UAu2 intermetallic in No. 65, +3% biaxial strain in the (001) plane, other dimensions held / PBEsol / density of states within about 0.4 eV of the Fermi energy 1.635 states/eV per atom / largest atomic spin magnetic moment 2.274 μB / average in-plane stress (σxx + σyy)/2 (tensile > 0) 9.528 GPa; vs expt.: unstrained UAu2 (P6/mmm): ordered moment = 1 μB (for U, 2 K, magnetometry and neutron diffraction)
potassium mercury chloride KHgCl3 in No. 221 / HSE06 / average volume per atom 29 Å³ per atom
ZrNi2 in Fd-3m / r2SCAN / ΔEf -0.4 eV/atom
RuNi5 intermetallic in No. 38, +1.2% biaxial strain in the (010) plane / PBEsol / lattice constant a 4.108 Å / unit cell dimension b 2.476 Å / c 13.14 Å / ρ_calc 9.805 g/cm^3 / mean nearest-neighbour distance 2.473 Å / shortest bond length from Ni to its first coordination sphere 2.466 Å